Calculated properties

[rVV10] ScBiSe2Cl2 (Cm): formation energy per atom = -1.36 eV per atom
[MACE-MPA-0 (machine-learned potential)] rutile SnO2 (P42/mnm), -1% uniaxial strain along [001]: E(ε) − E(0) = 1.038 meV/atom, axial stress under uniaxial loading (tensile positive) = -2.669 GPa
[HSEsol] tetragonal CaCu2SiO4 (I-42m): elastic stiffness coefficient c13 = 109.9 GPa, elastic stiffness coefficient c33 = 93.33 GPa, elastic stiffness coefficient c44 = 51.39 GPa, isotropic Poisson ratio (VRH) = 0.375, aggregate compressional wave velocity VP = 5.661 km/s, transverse sound velocity vt of the polycrystalline aggregate = 2.534 km/s
[r²SCAN] rhombohedral Ba2CuO2F (R-3m), biaxial ε∥ = +2%, (0001) plane: E(ε) − E(0) = 3.423 meV/atom, half-trace of the in-plane stress tensor (compression negative) = 1.222 GPa
[HSE06] GaAl2N3 (P63mc), at 8 GPa: calculated VBM–CBM gap = 4.88 eV [experiment: GaAl2N3 (alloy, P63mc): band gap = 4.87 eV (film, optical transmittance and reflectance)]
[SG4] GaAs, +1.2% [111] uniaxial strain (remark: without LO-TO splitting): ω_max(Γ) = 263 cm-1 [experiment: unstrained GaAs (F-43m): highest zone-centre phonon = 269.1 cm⁻¹ (polycrystal, 295 K, micro-Raman)]
[HSE06] cubic ScAgPtZn (F-43m): D(E) averaged from about 0.2 eV below to about 0.2 eV above EF = 0.405 states/eV per atom, average vF = 7.995 10⁵ m/s, G_VRH = 31.78 GPa, Young's modulus (Voigt–Reuss–Hill average) = 87.72 GPa, elastic stiffness coefficient c11 = 141.0 GPa, elastic stiffness coefficient c12 = 112.7 GPa
[HISS] orthorhombic Mo5Al (Cmmm), same cell size and shape as Nb5Al: calculated VBM–CBM gap = 0.00 eV